With PBEsol, we obtain for Ta<sub>2</sub>W<sub>2</sub>MoN<sub>5</sub> in P3m1 a bulk modulus of 378 GPa.

With PBEsol, we obtain for Au2HPS4 in P1 a static dielectric constant of 7.7.

Calculations on ZrTiB4 in P6/mmm with HSEsol+SOC yield a density of states within about 0.2 eV of the Fermi level of 0.112 states/eV per atom.

Calculations on SrPbSe<sub>2</sub> in R-3m with HSE06 yield a theoretical band gap of 2.14 eV.

With WC, we obtain for Cd<sub>2</sub>Zn<sub>2</sub>Se<sub>3</sub>Te in Pm (remark: doubtful: it includes the strain energy of another functional's geometry) a formation energy of -0.53 eV/atom.

Calculations on RbCdClBr<sub>2</sub> in P2<sub>1</sub>/m (+0.75% biaxial strain in the (001) plane) with TASK yield a theoretical smallest direct gap of 4.937 eV.

Calculations on AlB<sub>2</sub>N<sub>3</sub> in Cm (-3% uniaxial strain along [100], other dimensions held) with SCAN+rVV10 yield an energy relative to the unstrained cell of 7.118 meV/atom and a uniaxial stress, positive in tension of -8.629 GPa.

With r2SCAN, we obtain for CoAl<sub>7</sub> in P2/m a density of 3.497 g/cm³, a mean distance to the nearest neighbour of 2.639 Å, a lattice constant a of 4.719 Å, a lattice constant b of 2.825 Å, a lattice constant c of 8.962 Å and a β of the conventional cell of 99.98 °.

With HSE06, we obtain for CuPt-ordered In<sub>0.5</sub>Al<sub>0.5</sub>P (-3% biaxial strain in the (0001) plane) a volume of 21.9 Å³/atom.

With PBEsol on HSE06 bands + SOC, we obtain for trigonal elemental selenium in P3<sub>1</sub>21 (remark: doubtful) an electron mobility at 300 K (mean over directions) of 292.8 cm²/(V s), an electron mobility at 300 K (in the basal plane) of 191.4 cm²/(V s), an electron mobility at 300 K (along c) of 495.4 cm²/(V s), a hole mobility at 300 K (mean over directions) of 48.38 cm²/(V s), a hole mobility at 300 K (in the basal plane) of 28.80 cm²/(V s) and a hole mobility at 300 K (along c) of 87.54 cm²/(V s). Experimentally, it has an electron mobility of 2 cm²/(V s) (293 K), a hole mobility of 5 cm²/(V s) (metallic), a hole mobility of 5 cm²/(V s) (trigonal, approximate value) and a hole mobility of 28 cm²/(V s) (single crystal, along c, 300 K, magnetoconductivity up to 30 kG).

With PBEsol, we obtain for Mg2Ga in P63/mmc a volume of 20.3 Å³/atom. Measurements on Mg2Ga (P-62c) find a volume of 20.15 Å³/atom (diffraction).

Calculations on Li<sub>2</sub>Ag<sub>2</sub>TiSe<sub>4</sub> in C222 with PBEsol yield a theoretical smallest direct gap of 1.173 eV.

Calculations on calcium zirconium hexafluoride in Cmme with r2SCAN yield a theoretical band gap of 7.10 eV.

With PBEsol, we obtain for Sr<sub>2</sub>AgAs in R-3m a shear modulus (Hill average) of 15.22 GPa, a Young's modulus (Hill average) of 38.48 GPa, an elastic constant C11 of 56.78 GPa, an elastic constant C12 of 17.57 GPa and an elastic constant C13 of 21.17 GPa.

With LDA, we obtain for lead disulfide in Pnnm a theoretical smallest direct gap of 0.713 eV.

Calculations on K<sub>2</sub>PtSb<sub>2</sub> in Cmcm with MACE-MPA-0+D3(BJ) (machine-learned potential) yield a volume of 31.3 Å³/atom.

Calculations on NiCoS2 in P-4m2 (+1.5% uniaxial strain along [100], other dimensions held) with PBEsol+DMFT yield a largest lasting moment of a d shell in the paramagnet of 0.511 μB, a largest instantaneous moment of a d shell of 1.621 μB and a mass enhancement of the quasiparticles of 1.539.

Calculations on TaNb<sub>2</sub>Ga in P4/mmm with PET-OMAD-S (machine-learned potential) yield a volume of 16.9 Å³/atom.

Calculations on HfTiW in Imma with PBEsol yield a volume of 17.8 Å³/atom.

With PET-OMat-S (machine-learned potential), we obtain for AgIrS<sub>2</sub> in R-3m a shear modulus (Hill average) of 22.73 GPa, a Young's modulus (Hill average) of 63.23 GPa, an elastic constant C11 of 142.7 GPa, an elastic constant C12 of 56.59 GPa, an elastic constant C13 of 67.09 GPa and an elastic constant C33 of 222.1 GPa.

Calculations on Sc<sub>2</sub>SrSnO<sub>6</sub> in R3 with PBEsol (remark: doubtful) yield a hole mass (harmonic mean over directions) of 2.324 m_e.

With rev-vdW-DF2, we obtain for AsSeCl in R3m a lowest optical phonon at the zone centre (negative if imaginary) of 109.8 cm⁻¹, a mean lattice thermal conductivity at 300 K of 3.704 W/(m K), a lattice thermal conductivity across the c axis at 300 K of 4.980 W/(m K), a lattice thermal conductivity along the c axis at 300 K of 1.152 W/(m K) and a mean lattice thermal conductivity at 300 K with a single isotope of each element of 3.738 W/(m K).

With HSE06, we obtain for copper aluminum telluride in R3m (+4.5% uniaxial strain along [1-100]) an energy relative to the unstrained cell of 11.42 meV/atom and a uniaxial stress, positive in tension of 2.932 GPa.

Calculations on SrZnOTe in P63mc with r²SCAN+D3(BJ)-ATM yield a lowest optical phonon at the zone centre (negative if imaginary) of 44.85 cm⁻¹, a mean electronic relative permittivity of 5.472, a long-wavelength refractive index (mean over directions) of 2.339 and a birefringence (extraordinary less ordinary index) of -0.305.